Computed values

- ordered MoSe1.5Te0.5 in P3m1, +2.4% [11-20] uniaxial strain, lateral dimensions fixed: HSE calculated bandgap energy 0.98 eV [experiment: MoSe1.5Te0.5 (alloy, P63/mmc): optical gap 1.42 eV (1 layer, photoluminescence peak)]